Computed values

According to r2SCAN meta-GGA, FeVO2F4 (#144) has a magnetization M of 0.21 μ_B/atom.
According to GGA-PBEsol, a sheet of GaAsP2 (+1.5% uniaxial strain along a shortest lattice vector, other dimensions held) has an elastic strain energy of 1.788 meV/atom and a uniaxial stress as force per unit width (positive for tension) of 1.118 N/m.
At the GGA-PBEsol level, Mg4GeSiO8 (P3m1) (+1.6% uniaxial strain along [0001]) shows an effective mass of electrons of 0.41 mₑ.
According to GFN1-xTB (tight binding), hcp iridium (#194) has a cell volume per atom of 15.4 Å³ per atom. As measured, Ir (Fm-3m) has a volume of 14.15 Å³/atom (diffraction).
At the GGA-PBE level, Sr2ZrTiO6 (P4/mmm) (remark: doubtful) shows a hole effective mass (harmonic mean over directions) of 1.308 mₑ.
According to GGA-PBE, WO3 (P4/nmm) has a G_Hill of 94.68 GPa, a Young's modulus E in the Hill approximation of 238.3 GPa, an energy relative to the P6/mmm phase of -33.35 meV/atom, a ν (Hill average) of 0.258 and a polycrystalline longitudinal sound velocity of 6.557 km s⁻¹.
At the GGA-PBE level, TiAlB4 (#47) shows a mean density of states in a window of roughly ±0.2 eV centred on EF of 0.155 states/eV per atom.
According to GGA-PBE, ordered GeS0.5Se1.5 (#5) (under biaxial strain of +2% in the (100) plane) has a lattice constant a of 11.00 Å, a cell length b of 6.189 Å, a c of 6.064 Å, a mass per unit volume of 3.930 g cm⁻³, a mean nearest-neighbour (NN) spacing of 2.331 Å and a shortest Ge–X distance (X in the first shell) of 2.263 Å.
According to GGA-PBEsol, ordered Hf0.5Ti0.5 (#221) has a formation enthalpy of 0.13 eV per atom.
At the GGA-PBEsol level, MnCoAs (#129) (under biaxial strain of +2% in the (001) plane) shows a strain component in the direction normal to (001) of -1.188 %.
At the rVV10 level, GeSc2Te4 (#166) shows a cell volume per atom of 30.1 Å³ per atom.
According to PBEsol+U, rutile-type manganese difluoride has a magnetization M of 0.00 μ_B/atom.
At the r2SCAN meta-GGA level, YSc3Al2N6 (C2) shows a hole effective mass (harmonic mean over directions) of 0.415 mₑ.
At the r2SCAN meta-GGA level, Sc4Ir7Co (#12) (+1.6% axial strain in the [001] direction) shows a computed bandgap energy of 0.00 eV.
According to DFT-LDA, SrZrRu6Si4 (P6/mmm) (at 4 GPa) has a computed bandgap energy of 0.00 eV.
According to PET-OMat-S (machine-learned potential), Co2VSi (Fm-3m) (remark: without LO-TO splitting) has a highest optical phonon frequency at Γ of 305 cm-1.
At the SevenNet-0 (machine-learned potential) level, La4Bi2O3 (#187) shows a cell volume per atom of 26.6 Å³ per atom.
At the MACE-MPA-0 (machine-learned potential) level, Mg2GeSnO6 (#9) ((100) plane strained biaxially by +1.5%, remaining dimensions unchanged) shows an elastic strain energy of 3.295 meV/atom and an avg. in-plane stress (+ = tension) of 2.551 GPa.
According to GGA-PBEsol, Cr3RuCN3 (#156) (constrained to the Mo3RuCN3 lattice) has a mean nearest-neighbour (NN) spacing of 1.988 Å and an average of the 6 shortest interatomic distances from the Cr site of 2.072 Å.
At the DFT-LDA level, CdHgBr4 (P-4m2) shows a cell volume per atom of 30.2 Å³ per atom.
According to GGA-PBEsol, Pt3Al4 (#12) has a mass per unit volume of 9.600 g cm⁻³, a mean nearest-neighbour (NN) spacing of 2.466 Å and an avg. 1NN shell distance (Pt site) of 2.679 Å.
At the MACE-MPA-0 (machine-learned potential) level, BaSr2Ti3O9 (#123) shows a formation enthalpy of -3.27 eV per atom.
At the DFT-LDA level, a free-standing 2D crystal of HfPtS2Se2 shows a hole effective mass (harmonic mean over directions) of 0.289 mₑ.
According to PET-OMat-S (machine-learned potential), MgCo3Ni3Sn6 (#35) (under biaxial strain of -1.6% in the (001) plane) has an elastic strain energy of 5.878 meV/atom and an avg. in-plane stress (+ = tension) of -3.764 GPa.
At the GGA-PBEsol level, PdNiIn3 (#156) (+1.5% axial strain in the [0001] direction) (remark: doubtful) shows an elastic strain energy of 2.095 meV/atom.
According to rev-vdW-DF2, MoSeO6 (#31) (constrained to the MoTeO6 lattice) (remark: doubtful) has a mean density of states in a window of roughly ±0.4 eV centred on EF of 0.348 states/eV per atom.
According to PET-OMat-S (machine-learned potential), ordered Ta0.5Nb0.5Co2 (#187) (under biaxial strain of +1.6% in the (0001) plane) has an elastic strain energy of 7.969 meV/atom and an avg. in-plane stress (+ = tension) of 6.059 GPa.
According to GFN1-xTB (tight binding), Sn2Si3 (Cm) (-1% biaxial strain in the (001) plane) has an elastic strain energy of 1.765 meV/atom and an avg. in-plane stress (+ = tension) of -1.043 GPa.
According to r2SCAN meta-GGA, BaSrHfTiO6 (P4/nmm) (-2.25% biaxial strain in the (001) plane) has an elastic strain energy of 17.38 meV/atom and an avg. in-plane stress (+ = tension) of -9.716 GPa.
At the PET-MAD-S 1.6 (machine-learned potential) level, a sheet of ZnIn2S4 (-1.2% biaxial strain in its plane) (remark: without LO-TO splitting) shows a highest optical phonon frequency at Γ of 391 cm-1.
According to PET-OMat-S (machine-learned potential), Pd2Ni2SiGe3 (#6) (under biaxial strain of +3% in the (001) plane) has a cell volume per atom of 15.2 Å³ per atom.
According to GGA-PBE, cadmium metasilicate (CdSiO3) (#12) (under biaxial strain of -3% in the (100) plane) has a cell volume per atom of 13.3 Å³ per atom. In the lab, unstrained CdSiO3 (P21/c) shows a volume of 12.62 Å³/atom (293 K, diffraction).